First-principles data

compound; space group; system; theory; remark; result; experimental value
Hf₂Zr₂N₃; I4/mmm; using the Hf₂Nb₂N₃ cell parameters; r²SCAN; -; ρ(300 K) 37.1 uOhm cm; -
BaLaZn₂Si₂; P-3m1; -; HSE03; without LO-TO splitting; highest phonon wavenumber at q = 0 (without LO–TO splitting) 299 1/cm; -
hexagonal perovskite BaNiO₃; -; +1% biaxial strain parallel to (0001); r²SCAN; -; cell volume per atom 13.4 Å³/atom; unstrained BaNiO3 (P63/mmc): volume 13.20 Å³/atom (diffraction)
SbAuNiSn; P3m1; -; GGA-PBEsol; -; elastic-constant Debye temperature T_D 236.1 K; -
LiTiRhGe; F-43m; -; MS1; -; formation energy from the elements -0.81 eV per atom; -
Ba₂CrTeO₆; Fm-3m; -; GGA-PBEsol; doubtful: two programs disagree under PBEsol; near-E_F spin polarization 87.05 %; -
InGaSb₂; Pmc2₁; -; GGA-PBEsol; -; "modulus of rigidity (Hill average) 23.81 GPa; E_VRH 61.00 GPa; isotropic Poisson ratio (VRH) 0.281; estimated Vickers hardness (empirical correlation) 3.595 GPa; aggregate compressional wave velocity V_P 3.721 km/s; aggregate shear-wave velocity V_S 2.053 km/s"; -
Fe₂SiGe; P4/mmm; -; HSE; -; cell volume per atom 10.7 Å³/atom; -
thiogallate-type CdAl₂Se₄; -; -; vdW-DF-cx; -; theoretical VBM–CBM gap 2.10 eV; band gap 3.08 eV (13 K, optical energy gap)
MgZr₃N; Pmmm; under an applied pressure of 8 GPa; MS2; -; mean density of states in a window of roughly ±0.2 eV centred on E_F 0.574 states/eV per atom; -
Sb6O8S; R-3; -; GGA-PBEsol; -; "C33 53.17 GPa; C44 14.91 GPa; maximum phonon frequency at Γ (simulation cell) 666.4 1/cm; isotropic Poisson ratio (VRH) 0.202; aggregate compressional wave velocity V_P 3.345 km/s; aggregate shear-wave velocity V_S 2.045 km/s"; -
Zr₃Mn₂Pd; P4/mmm; -; HSE; without LO-TO splitting; highest phonon wavenumber at q = 0 (without LO–TO splitting) 276 1/cm; -